Computed values

crystal & space group & case & theory & remark & result & observed \\
\hline
corundum-type vanadium(III) oxide & R$\bar{3}$c, rhombohedral & - & CHGNet 0.3.0 (machine-learned potential) & - & atomic volume 10.8 Å³/atom & volume = 9.91 Å³/atom (diffraction) \\
TaPt3Se6Te2 & P3m1 & neutral Te-on-Pt antisite (site 3 of 3), 36-atom cell & r2SCAN+D3(BJ) & - & density of states N(E) averaged over approximately E$_{F}$ ± 0.4 eV 0.357 states/eV per atom & - \\
barium thioaluminate (BaAl$_{2}$S$_{4}$) & P4/nbm, tetragonal & - & r²SCAN & - & formation energy from the elements -1.76 eV atom⁻¹ & - \\
W$_{3}$Ti(110) slab & Fm$\bar{3}$m, cubic & 8.9 Å film & r²SCAN & - & ⟨d$_{NN}$⟩ 2.670 Å; film thickness t from the outermost nuclear positions 6.789 Å; shortest nearest-neighbor distance 2.621 Å & - \\
CdHgSTe & I212121 & neutral S vacancy, 32-atom cell, from the pure elements & GGA-PBEsol & - & E$_{form}$ 1.66 eV & - \\
GaMn & R$\bar{3}$m, rhombohedral & copper dopant on a manganese site (site 1 of 3), 1 in 13 & HSE & - & density of states N(E) averaged over approximately E$_{F}$ ± 0.4 eV 0.360 states/eV per atom; spin polarisation of the electronic states near the Fermi level -64.45 %; cell spin magnetic moment 39.78 μ_B; largest local spin magnetic moment μ$_{spin}$ 3.636 μ_B & - \\
Ti4NiGe3 & I4/mcm & (100) surface, 9.7 Å film & GGA-PBEsol & - & density of states N(E) averaged over approximately E$_{F}$ ± 0.2 eV 1.106 states/eV per atom; largest local spin magnetic moment μ$_{spin}$ 0.000 μ_B & - \\
MoFeLiO$_{4}$Cl & P2$_{1}$/m, monoclinic & - & r2SCANh & doubtful & calculated largest spacing between adjacent energy levels near the Fermi level 1.696 eV & - \\
Hg$_{3}$STe$_{2}$(100) slab & I$\bar{4}$m2, tetragonal & 8.9 Å film & r²SCAN & - & ionization potential (IP) 5.22 eV & - \\
NbVN2 & Imm2 & (100) surface, 7.1 Å film & GGA-PBEsol & doubtful & largest local spin magnetic moment μ$_{spin}$ 1.158 μ_B & - \\
In8P6AsSb & Pm & neutral P vacancy (site 6 of 6), 32-atom cell & r²SCAN & - & average outward displacement of the defect's nearest neighbors -0.097 Å; displacement d$_{max}$ of the most displaced host atom 0.541 Å & - \\
Al$_{2}$InAs$_{3}$ & P1, triclinic & carbon dopant on an arsenic site (site 6 of 6), 1 in 12 & GGA-PBEsol & - & ΔE$_{sub}$ 2.61 eV & - \\
Pt$_{2}$TaSi$_{3}$(110) slab & Pmc2$_{1}$, orthorhombic & 10.0 Å film & HISS & - & workfunction 4.94 eV & - \\
InMg$_{7}$ & C2/m, monoclinic & neutral indium self-interstitial, 32-atom cell, Mg-rich & GGA-PBEsol & - & E$_{form}$ 1.63 eV & - \\
TaMo3S7Te & P3m1 & - & HSE06+D3(BJ) & - & density of states N(E) averaged over approximately E$_{F}$ ± 0.4 eV 0.183 states/eV per atom & - \\
MoNbN$_{2}$ & P$\bar{6}$m2, hexagonal & neutral niobium vacancy defect, 36-atom cell & WC & - & density of states N(E) averaged over approximately E$_{F}$ ± 0.4 eV 0.365 states/eV per atom & - \\
CaPtSi & P213 & (001) surface, 6.3 Å film & rMS-RPBEl & doubtful: it includes the strain energy of another functional's geometry & surface energy σ 1.24 J m⁻² & - \\
Ga$_{2}$ZnSiAs$_{4}$ & I$\bar{4}$2m, tetragonal & - & HSE & - & formation energy from the elements -0.37 eV atom⁻¹ & - \\
Pd$_{4}$Co & C2/m, monoclinic & - & r²SCAN & - & atomic volume 14.2 Å³/atom & - \\
Pd$_{3}$Cu$_{3}$TiY & Pm, monoclinic & - & HSE12s & - & calculated energy gap 0.00 eV & - \\
Mn$_{3}$Zr$_{3}$Ge$_{2}$Si & P$\bar{6}$2m, hexagonal & - & r²SCAN & - & magnetic moment 0.91 μB per atom & - \\
Pd$_{5}$Y$_{2}$Si$_{2}$ & P4/mmm, tetragonal & zinc dopant on a silicon site, 1 in 8 & r²SCAN & - & ΔE$_{sub}$ 1.10 eV & - \\
SnAlS$_{2}$ & I4/mcm, tetragonal & - & LDA & without LO-TO splitting & top zone-centre optical mode 484 cm-1 & - \\
MnCaOS & Cmc2$_{1}$, orthorhombic & - & PET-OMat-S (machine-learned potential) & not the ground state & frequency of the lowest Γ-point optical mode (negative values denote imaginary frequencies) 80.64 cm-1 & - \\
Hf$_{8}$C$_{5}$N$_{3}$ & R$\bar{3}$m, rhombohedral & neutral hafnium vacancy defect (next to 4 C and 2 N), 32-atom cell, from the pure elements & MACE-MPA-0 (machine-learned potential) & - & E$_{form}$ 6.10 eV & - \\
In$_{3}$Se$_{4}$ & R$\bar{3}$m, rhombohedral & - & rMS-RPBEl & - & density of states N(E) averaged over approximately E$_{F}$ ± 0.4 eV 0.196 states/eV per atom & - \\
Ni$_{3}$W & P6$_{3}$/mmc, hexagonal & - & r2SCAN+rVV10 & - & density of states N(E) averaged over approximately E$_{F}$ ± 0.2 eV 0.914 states/eV per atom & - \\
Au3Ag2In & P-6m2 & - & vdW-DF3-opt1 & doubtful: it includes the strain energy of another functional's geometry & formation energy from the elements 0.02 eV atom⁻¹ & - \\
HgCd$_{2}$Zn$_{3}$Te$_{6}$ & Cm, monoclinic & - & GGA-PBEsol & - & hole effective mass (harmonic mean over directions) 0.151 m_0 & - \\
CuIrBa$_{2}$S$_{4}$O$_{2}$ & C2/m, monoclinic & - & MACE-MPA-0 (machine-learned potential) & - & formation energy from the elements -1.16 eV atom⁻¹ & - \\
Ru$_{3}$Ti$_{2}$Sb$_{2}$ & R3m, rhombohedral & arsenic dopant on an antimony site (11-fold site), 1 in 14 & HSE & doubtful: it includes the strain energy of another functional's geometry & ΔE$_{sub}$ 0.19 eV & - \\
CoLaC$_{2}$ & Cc, monoclinic & - & MS-B86bl & - & calculated energy gap between occupied and unoccupied states 0.000 eV & - \\